Calculated properties

stannite Ag2ZnSiS4 by WC -> formation energy -0.48 eV per atom
CrCo3 in Pm-3m by LDA -> volume 9.8 Å³ per atom
1T-HfSe2, under uniaxial strain of +1% in the [0001] direction, other dimensions fixed by HSE06+D3(BJ) -> computed smallest direct gap 2.244 eV [experimental value: unstrained HfSe2 (1T, P-3m1): smallest direct gap 2.02 eV (reflectivity)]
Li4Si2SeS5 in P1 by GGA-PBEsol -> mean electronic relative permittivity 4.582, long-wavelength refractive index (mean over directions) 2.141
CF5NS2 in P-1, at p = 1 GPa by MACE-MPA-0+D3(BJ) (machine-learned potential) (remark: without LO-TO splitting) -> highest zone-center phonon frequency 1914 cm⁻¹
TiFe5 in F-43m, at 5 GPa by GGA-PBEsol (remark: without LO-TO splitting) -> highest zone-center phonon frequency 471 cm⁻¹
LiTiRhPb in F-43m, uniaxial strain ε = -0.5% along [001] by GGA-PBEsol -> static dielectric constant 35.9
Fr2Rb4IBr5 in C2/m by GGA-PBEsol -> static dielectric constant 5.7